Computed values

rubidium orthoborate [P2$_{1}$/c, monoclinic] by HSE06 -> calculated band gap 4.18 eV
Y$_{3}$LaSr$_{4}$Te$_{8}$ [R$\bar{3}$m, rhombohedral] by r2SCAN+rVV10 -> calculated band gap 0.00 eV
CuSbAsO$_{6}$ [C2/c, monoclinic] by HSE06 -> calculated band gap 3.60 eV
Cu$_{2}$AsSeS$_{2}$ [Cmc2$_{1}$, orthorhombic] by HSE06 -> calculated band gap 0.00 eV
ScMnSr$_{2}$O$_{6}$ [Fm$\bar{3}$m, cubic] by HSE06 -> calculated band gap 0.00 eV
skutterudite cobalt triphosphide by HSE06 -> calculated band gap 0.19 eV [experiment: band gap = 0.43 eV (skutterudite, 298 K)]
VCu$_{2}$AgSe$_{4}$ [P$\bar{4}$2m, tetragonal] by HSE06 -> calculated band gap 1.62 eV
Rh$_{4}$SiAs$_{3}$ [Pm, monoclinic] by r2SCAN -> calculated band gap 0.00 eV
tantalum(IV) telluride [R3m, rhombohedral] by HSE06 -> calculated band gap 0.32 eV [experiment: TaTe2 (C2/m): band gap = 0 eV (metallic, no gap)]
NiLa$_{4}$LiO$_{8}$ [Cmmm, orthorhombic] by HSE06 -> calculated band gap 3.64 eV
C$_{16}$H$_{28}$Mg$_{3}$N$_{2}$O$_{24}$ [P$\bar{1}$, triclinic] by HSE06 -> calculated band gap 4.48 eV
SnTi$_{2}$S [R3m, rhombohedral] by r2SCAN -> calculated band gap 0.00 eV
Mg6Se5S [C2/m] by HSE06 -> calculated band gap 2.78 eV
SrAg3As2 [C2/m] by HSE06 -> calculated band gap 0.00 eV
Cr$_{3}$SbP$_{4}$O$_{16}$ [Pm, monoclinic] by HSE06 -> calculated band gap 2.59 eV
AcSF [P4/nmm, tetragonal] by HSE06 -> calculated band gap 2.92 eV
Cs2MoO2F4 [Cmc21] by HSE06 -> calculated band gap 5.27 eV
V$_{2}$YCaO$_{6}$ [P2$_{1}$, monoclinic] by HSE06 -> calculated band gap 1.98 eV
Au$_{3}$Ni$_{4}$YO$_{12}$ [Im$\bar{3}$, cubic] by HSE06 -> calculated band gap 0.00 eV
Cu2Mg3(AsO4)3 [C2/c] by HSE06 -> calculated band gap 2.50 eV
BiCa$_{6}$O$_{8}$ [Fm$\bar{3}$m, cubic] by HSE06 -> calculated band gap 0.00 eV
Ti$_{3}$MgLa$_{2}$Ba$_{2}$O$_{12}$ [P$\bar{3}$, trigonal] by r2SCAN -> calculated band gap 2.43 eV
SnSrK$_{2}$Cl$_{6}$ [R3, rhombohedral] by HSE06 -> calculated band gap 4.65 eV
dimercury(I) monofluorophosphate [Ibam, orthorhombic] by r2SCAN -> calculated band gap 2.03 eV
CeThN2Te [I4mm] by HSE06 -> calculated band gap 1.59 eV
PdK$_{2}$Te$_{3}$O$_{12}$ [R$\bar{3}$m, rhombohedral] by HSE06 -> calculated band gap 3.04 eV
TiHfBa$_{2}$O$_{6}$ [P4mm, tetragonal] by HSE06 -> calculated band gap 4.05 eV [experiment: BaHf0.5Ti0.5O3 (alloy, amorphous): optical gap = 4.6 eV (film, spectroscopic ellipsometry)]
CsRbK2V2O7 [C2/m] by r2SCAN -> calculated band gap 3.87 eV
Bi$_{3}$TlBa$_{2}$Li$_{4}$ [P$\bar{4}$m2, tetragonal] by HSE06 -> calculated band gap 0.00 eV
HgIrBr6 [C2/m] by HSE06 -> calculated band gap 0.76 eV
CoMnAs$_{2}$ [P$\bar{3}$m1, trigonal] by r2SCAN -> calculated band gap 0.00 eV
PuAg$_{2}$LaO$_{2}$Se$_{2}$ [P4mm, tetragonal] by HSE06 -> calculated band gap 1.77 eV